First-principles data

Task: estimate the GGA-PBE result for Cs2Au2Br5Cl (Fmm2) (+3% biaxial strain in the (001) plane).
Answer: lattice parameter along the a axis 11.46 angstrom, b lattice parameter 12.11 angstrom, c-axis length 11.01 angstrom, ρ 4.757 g/cc, average nearest-neighbor distance ⟨dNN⟩ 2.757 angstrom and shortest bond length from Cs to its first coordination sphere 4.008 angstrom

Q: What does GGA-PBEsol give for CuIn2Ni3 (P-6m2, #187) (at 12 GPa)?
A: The lattice parameter along the a axis is 4.178 angstrom, the c-axis length is 5.088 angstrom, the ρ is 10.13 g/cc and the average nearest-neighbor distance ⟨dNN⟩ is 2.452 angstrom.

Q: What does GGA-PBEsol give for HfNb2TiO8 (Cmm2) (-1.5% uniaxial strain along [001])?
A: The lattice parameter along the a axis is 6.768 angstrom, the b lattice parameter is 6.765 angstrom, the c-axis length is 6.034 angstrom, the ρ is 6.493 g/cc, the average nearest-neighbor distance ⟨dNN⟩ is 2.009 angstrom and the shortest bond length from Hf to its first coordination sphere is 2.063 angstrom.

Q: What does GGA-PBEsol give for bcc elemental iron (Im-3m, #229)?
A: The lattice parameter along the a axis is 2.799 angstrom, the ρ is 8.456 g/cc and the average nearest-neighbor distance ⟨dNN⟩ is 2.424 angstrom.
When it is measured, a = 2.866 Å (bcc, 293 K, high-purity iron) and the density is 7.87 g/cm³ (α, bcc, 298 K).

Task: estimate the r²SCAN result for PbS3V (Pm-3m, #221).
Answer: lattice parameter along the a axis 4.655 angstrom, ρ 5.834 g/cc and average nearest-neighbor distance ⟨dNN⟩ 2.520 angstrom

Task: estimate the GGA-PBE result for MgMnO6Ti2 (R3, #146).
Answer: lattice parameter along the a axis 5.127 angstrom, c-axis length 14.13 angstrom, ρ 4.197 g/cc and average nearest-neighbor distance ⟨dNN⟩ 1.926 angstrom

Task: estimate the PBE+D3(BJ) result for AuGaO2 (P4mm, #99).
Answer: lattice parameter along the a axis 3.777 angstrom, c-axis length 3.707 angstrom, ρ 9.377 g/cc and average nearest-neighbor distance ⟨dNN⟩ 2.069 angstrom

Q: What does GGA-PBEsol give for NiSi (Pmmn) (+1.2% biaxial strain in the (100) plane)?
A: The lattice parameter along the a axis is 2.904 angstrom, the b lattice parameter is 3.296 angstrom, the c-axis length is 4.739 angstrom, the ρ is 6.353 g/cc, the average nearest-neighbor distance ⟨dNN⟩ is 2.362 angstrom and the shortest bond length from Si to its first coordination sphere is 2.362 angstrom.
When NiSi (Pmmn) is measured, a = 3.027 Å (powder XRD, on the paper's own axes). When unstrained NiSi (B31 (MnP type), Pnma) is measured, the density is 5.86 g/cm³.

Task: estimate the GGA-PBEsol result for TaNbRu2 (P4/mmm) (-0.8% biaxial strain in the (001) plane).
Answer: lattice parameter along the a axis 3.007 angstrom, c-axis length 6.837 angstrom, ρ 12.79 g/cc, average nearest-neighbor distance ⟨dNN⟩ 2.695 angstrom, shortest bond length from Ru to its first coordination sphere 2.660 angstrom and longest center-to-vertex distance in the Ru coordination polyhedron 3.196 angstrom

Q: What does PBE+D3(BJ) give for HfSe4Ti (C2/m, #12) ((001) plane strained biaxially by -2.25%)?
A: The lattice parameter along the a axis is 13.15 angstrom, the b lattice parameter is 3.523 angstrom, the c-axis length is 6.281 angstrom, the ρ is 6.908 g/cc, the average nearest-neighbor distance ⟨dNN⟩ is 2.574 angstrom and the shortest bond length from Hf to its first coordination sphere is 2.630 angstrom.

Task: estimate the PBE+D3(BJ) result for S5Se3SnTaW2 (P3m1, #156) ((0001) plane strained biaxially by +1.6%).
Answer: lattice parameter along the a axis 3.368 angstrom, shortest bond length from W to its first coordination sphere 2.446 angstrom and longest center-to-vertex distance in the W coordination polyhedron 2.561 angstrom

Task: estimate the LDA result for Co3GeSi2Ti3 (P-6, #174) (-2.4% strain applied along the [1-100] axis).
Answer: lattice parameter along the a axis 5.863 angstrom, c-axis length 3.668 angstrom, ρ 6.734 g/cc, average nearest-neighbor distance ⟨dNN⟩ 2.357 angstrom, shortest bond length from Si to its first coordination sphere 2.247 angstrom and longest center-to-vertex distance in the Si coordination polyhedron 2.565 angstrom

Q: What does LDA give for Na2NbO6Ta (Fm-3m, #225) (at 2.5 GPa)?
A: The lattice parameter along the a axis is 7.811 angstrom, the ρ is 5.795 g/cc, the average nearest-neighbor distance ⟨dNN⟩ is 2.113 angstrom and the ⟨d⟩ from the Na site to its 12 NNs is 2.762 angstrom.

Task: estimate the PBE+D3(BJ) result for PtS4Zr (P2/m, #10) ((100) plane strained biaxially by -1.5%).
Answer: lattice parameter along the a axis 5.694 angstrom, b lattice parameter 3.557 angstrom, c-axis length 5.745 angstrom, ρ 5.923 g/cc, average nearest-neighbor distance ⟨dNN⟩ 2.446 angstrom and shortest bond length from Pt to its first coordination sphere 2.415 angstrom

Q: What does LDA give for LuBiTi2O6 (P4/mmm) (at 6 GPa)?
A: The lattice parameter along the a axis is 3.782 angstrom, the c-axis length is 7.744 angstrom, the ρ is 8.628 g/cc, the average nearest-neighbor distance ⟨dNN⟩ is 2.041 angstrom, the shortest bond length from O to its first coordination sphere is 1.872 angstrom and the longest center-to-vertex distance in the O coordination polyhedron is 2.000 angstrom.

Task: estimate the PBE+U result for CuF6LiV (P321, #150).
Answer: lattice parameter along the a axis 8.731 angstrom and c-axis length 4.580 angstrom